Computed values

Crystal  Space group  System  experiment  Method  Remark  V/N [Å3/atom]
ZrSHBr  Cm  -  -  PET-OMat-S+D3(BJ) (machine-learned potential)  -  17.5
Zr2NbC2  C2/c  -  -  PET-OMat-S (machine-learned potential)  -  14.9
Mg2CdZn3Te6  P3m1  -  -  DFT-LDA  -  30.2
Mg2PtO4  Pbam  -  -  HSE06 hybrid DFT  -  10.1
CrB-type VB  Cmcm  (100) biaxial strain, ε = -1.2%  unstrained VB (Cmcm): volume = 9.43 Å³/atom (diffraction)  PET-OMAD-S (machine-learned potential)  -  8.7
In2Se  R-3m  -  -  DFT (PBEsol)  -  26.3
TiIr2Al  Fm-3m  -  -  AM05  -  14.0
ordered GaP0.4As0.4Sb0.2  R3m  -  -  HISS  -  22.5
YScIn2N4  I-4m2  +1.5% biaxial strain in the (001) plane  -  MS0  -  13.2
Y2RuSi  P4/mmm  -  -  revTPSS  -  20.2
Sr2ZnO2Br2  C2/m  -  -  DFT (PBEsol)  -  21.3
Cs2ZrCl6  P-3m1  +1.5% uniaxial strain along [1-100]  unstrained Cs2ZrCl6 (Fm-3m): volume = 31.50 Å³/atom (diffraction)  vdW-DF-cx  -  30.2
V6Pd2CuAu  Amm2  -  -  DFT (PBEsol)  doubtful: it relaxed to a cell whose proportions differ from the given one's by over 8%  13.6
Cu2ScAlSe4  I-42m  +1% biaxial strain in the (001) plane  -  r2SCAN+D3(BJ)+SOC  -  22.6
ordered SnCdSe0.5Te1.5  Pm  -  -  MS0  -  33.4
B7P2Bi3Sb2  R3m  -  -  PBEsol0  -  16.7
Y2ZrP3  I4/mmm  -1% biaxial strain in the (001) plane  -  PET-OMat-S (machine-learned potential)  -  20.7
TaZnNi  P6_3/mmc  -  -  r2SCAN meta-GGA  -  13.9
CrGaNbVO8  Cm  -  -  HSE06 hybrid DFT  -  12.1
Au  Fm-3m  -  volume = 16.88 Å³/atom (293 K, diffraction)  DFT-LDA  -  16.6
V4GaGe  P4/mmm  (001) biaxial strain, ε = +2%  -  r2SCAN meta-GGA  -  13.9
ordered GaAs0.5Sb0.5  P3m1  at 2 gigapascals  -  WC  -  25.0
BaZnCuSi  R3m  -  -  MS-B86bl  -  22.5
TiS  P6_3/mmc  -2.4% strain applied along the [1-100] axis  unstrained TiS (P63/mmc): volume = 15.18 Å³/atom (diffraction)  vdW-DF2  -  16.1
Mn2Fe4Al5Sn  Imm2  -  -  DFT (PBEsol)  -  15.0
MoPt3Zn2  P4/mmm  -  -  HSEsol  -  14.1
RbLiTeI6  P312  -  -  PBEsol+D3  doubtful: it relaxed to a cell whose proportions differ from the given one's by over 8%  40.7
InGaTe  P3m1  -1% strain applied along the [0001] axis  -  vdW-DF3-opt2  -  28.0
CeNI  P4/nmm  -  -  MACE-MPA-0+D3(BJ) (machine-learned potential)  -  24.1
RbLiGeF6  P312  -  -  PBEsol+U  -  15.5
Fe2CoNiPd4P4  I-42m  -  -  MACE-MPA-0 (machine-learned potential)  -  12.7
Sr2PtZn  R3m  -  -  DFT-LDA  -  30.1